Calculated properties

HSE06 gives NaLi₅BeTe₄ [C2/c] a calculated least direct gap of 3.02 eV.
HSE06 predicts that SnGeTe2 [Pm] has a calculated least direct gap of 0.25 eV.
HSE06 predicts that ZnBeSiO₄ [R3] has a calculated least direct gap of 6.14 eV.
HSE06 gives ScHf₂TaCo₄Sb₄ [P-42m] a calculated least direct gap of 1.50 eV.
When NaAlO2 (R-3m) is measured, the density is 3.61 g/cm³ (α-NaFeO2 type, high-pressure form, synthesised at 110 kbar and 900 C). HSE06 predicts that alpha-NaAlO₂ has a calculated least direct gap of 6.84 eV and a density of 3.62 g/cm³.
HSE06 gives In₂AlBAs₄ [I-4] a calculated least direct gap of 1.45 eV, a calculated band gap with spin-orbit coupling of 1.33 eV, a density of 5.24 g/cm³ and an energy above competing phases of 111 meV/atom.
HSE06 predicts that Sc2Si2Te3Se2S [P1] has a calculated least direct gap of 1.89 eV and a calculated band gap with spin-orbit coupling of 1.51 eV.
HSE06 gives SrLaO2(O2) [Cm] a calculated least direct gap of 2.08 eV and a calculated band gap with spin-orbit coupling of 1.76 eV.
HSE06 gives Ra₃Ge₂Si₂Se [Ima2] a calculated least direct gap of 1.25 eV and a calculated band gap with spin-orbit coupling of 1.25 eV.
Measurements on Sr2Ta2O7 (Cmcm) find a band gap of 4.6 eV (powder). HSE06 predicts that Sr₂Ta₂O₇ [Cmcm] has a calculated least direct gap of 4.46 eV and a calculated band gap with spin-orbit coupling of 4.43 eV.
HSE06 gives CaCu₂O₂ [I4₁/amd] a calculated least direct gap of 2.74 eV.
Experiment gives CuAlO2 (rhombohedral, R-3m) a density of 5.104 g/cm³ (X-ray). HSE06 predicts that 2H-CuAlO₂ has a calculated least direct gap of 3.94 eV, a density of 5.11 g/cm³ and an energy above competing phases of -35 meV/atom.
HSE06 predicts that ZrTeO5 [C2/c] has a calculated least direct gap of 4.12 eV.
HSE06+D3 gives BaSrCuAlO₃Te [P4/nmm] a calculated least direct gap of 1.99 eV, a calculated band gap with spin-orbit coupling of 1.74 eV, a density of 6.41 g/cm³ and an energy above competing phases of 69 meV/atom.
HSE06 gives Ba₂AlSe₃ [C2/m] a calculated least direct gap of 2.14 eV and a calculated band gap with spin-orbit coupling of 2.01 eV.
Measurements on Ac2S3 (cubic Ce2S3 type, I-43d) find a density of 6.75 g/cm³ (X-ray density from lattice constants, X-ray diffraction). HSE06 predicts that Ac2S3 [Pnma] has a calculated least direct gap of 2.12 eV, a calculated band gap with spin-orbit coupling of 2.04 eV, a density of 6.62 g/cm³ and an energy above competing phases of -70 meV/atom.
HSE06 gives GeSi2N4 [Fd-3m] a calculated least direct gap of 4.70 eV.
HSE06 gives Ag₂PbMgS₄ [I-4] a calculated least direct gap of 0.93 eV and a calculated band gap with spin-orbit coupling of 0.95 eV.
HSE06 predicts that AlIrCl₆ [C2] has a calculated least direct gap of 3.80 eV and a calculated band gap with spin-orbit coupling of 3.72 eV.
HSE06 predicts that CuSc₂Hf₂N₅ [R-3m] has a calculated least direct gap of 1.85 eV and a calculated band gap with spin-orbit coupling of 1.54 eV.
r2SCAN predicts that AlTaO₄ [P2/c] has a calculated least direct gap of 4.46 eV.
HSE06 predicts that Ga₅O₇ [Pc] has a calculated least direct gap of 3.73 eV and a calculated band gap with spin-orbit coupling of 3.73 eV.
HSE06 predicts that BaPbSb₂(PO₄)₄(P₂O₇) [P3] has a calculated least direct gap of 2.36 eV and a calculated band gap with spin-orbit coupling of 2.19 eV.
HSE06 gives CsRbNaTlF6 [F-43m] a calculated least direct gap of 5.67 eV and a calculated band gap with spin-orbit coupling of 5.64 eV.
r²SCAN+rVV10 predicts that RbY₂AgSe₄ [Cmcm] has a calculated least direct gap of 1.65 eV.
Experiment gives CdTe (F-43m) a band gap of 1.51 eV (single crystal, 300 K, optical absorption). r²SCAN+rVV10 gives cubic CdTe a calculated least direct gap of 1.18 eV.
HSE06 predicts that Sc₂(CN₂)₃ [P6₃/mcm] has a calculated least direct gap of 3.92 eV.
HSE06 predicts that Yb₂Si₅N₈ [Pmn2₁] has a calculated least direct gap of 2.45 eV and a calculated band gap with spin-orbit coupling of 1.89 eV.
HSE06+D3 gives Li₂CdSiTe₃Se [Cm] a calculated least direct gap of 2.18 eV, a calculated band gap with spin-orbit coupling of 1.99 eV, a density of 4.79 g/cm³ and an energy above competing phases of 29 meV/atom.
r2SCAN predicts that TlBa3F9 [R-3m] has a calculated least direct gap of 3.30 eV.
HSE06 gives RbSc3Ta2W2O16 [C2/m] a calculated least direct gap of 4.50 eV, a calculated band gap with spin-orbit coupling of 4.46 eV, a density of 5.23 g/cm³ and an energy above competing phases of 86 meV/atom.
HSE06 gives Ta13O33 [C2] a calculated least direct gap of 2.27 eV.